DFT results

Calculations on a sheet of delta-GaSe (P63mc) (4 layers) with r²SCAN+D4 yield a calculated VBM–CBM gap of 1.57 eV. As measured, GaSe (P63mc) has a band gap of 2.3 eV (film, 3 layers, 77 K, scanning tunnelling spectroscopy).
With PET-MAD-S 1.6 (machine-learned potential), we obtain for I substituting for Te (site 3 of 6) in a sheet of BiSb3Te6 (1 in 18) a substitutional energy of -0.15 eV.
With PBE+D3(BJ), we obtain for zinc-blende aluminum arsenide (1 1 0) (F-43m) (slab thickness = 8.0 Å) (remark: doubtful: it includes the strain energy of another functional's geometry) a specific surface energy of 0.96 J m-2.
Calculations on a neutral vacancy on the germanium sublattice (V_Ge) (site 1 of 2) in SnHfGe₂O₈ (C2) (24-atom supercell, elemental reference states) with GGA-PBEsol (remark: doubtful: it relaxed to a cell whose proportions differ from the given one's by over 8%) yield a formation energy of 10.83 eV.
With GGA-PBE, we obtain for scandium monogermanide (0 1 0) (Cmcm) (slab thickness = 5.1 Å) a nearest-neighbor distance averaged over all atoms of 2.769 angstrom, an extent of the slab's atomic coordinates along the surface normal of 2.496 angstrom and a shortest interatomic distance of 2.769 angstrom.
Calculations on a neutral native copper interstitial (Cuᵢ) in CuAl₂ (P-3m1) (supercell of 27 atoms, under copper-rich conditions) with GGA-PBE yield a formation energy of 1.51 eV.
With PBE+D3, we obtain for SnAuLi₂ (1 1 0) (F-43m) (slab thickness = 4.6 Å) a vacuum work function of 3.71 eV.
With rev-vdW-DF2, we obtain for WMoS2Se2 (P-6m2) a calculated largest energy gap near the Fermi level of 0.590 eV and a calculated ε(lowest unoccupied) − ε(highest occupied) of 0.590 eV. As measured, WMoS2Se2 (alloy, P63/mmc) has an optical gap of 1.74 eV (nanostructure, UV-Vis absorbance).
With GGA-PBE, we obtain for zinc-blende gallium(III) nitride (1 1 0) (slab thickness = 11.1 Å) a VBM depth below vacuum of 5.71 eV. In the lab, GaN (P63mc) shows an ionisation energy of 7.5 eV (p-type; sum of electron affinity and band gap).
Calculations on fluorite cadmium(II) fluoride (Fm-3m) with GGA-PBEsol yield a calculated VBM–CBM gap of 2.94 eV. In experiments on it, the band gap is 8.0 eV (approximate value).
Calculations on nitrogen substituting for oxygen (N_O) (6-fold site) in orthorhombic lanthanum cuprate (12.5% N doping) with GGA-PBE yield a N(E) within ~0.4 eV of EF of 0.285 states/eV per atom.
Calculations on anatase-type iridium dioxide (1 1 0) (slab thickness = 5.5 Å) with DFT-LDA (remark: doubtful: it includes the strain energy of another functional's geometry) yield a specific surface energy of 2.02 J m-2.
With GGA-PBEsol, we obtain for the (100) surface of W4Mo (C2/m) (19.3 Å film) a specific surface energy of 3.76 J m-2.
Calculations on WNbSi₄ (0 1 0) (P2₁/m) (slab thickness = 6.9 Å) with GGA-PBEsol yield a nearest-neighbor distance averaged over all atoms of 2.562 angstrom, an extent of the slab's atomic coordinates along the surface normal of 4.681 angstrom and a shortest interatomic distance of 2.492 angstrom.
Calculations on BiBa₂SbS₆ (C2/m) with PET-MAD-S 1.6 (machine-learned potential) yield an atomic volume of 27.0 Å³/atom.
With DFT-LDA, we obtain for ScSbSe₂Te (R3m) an atomic volume of 25.7 Å³/atom.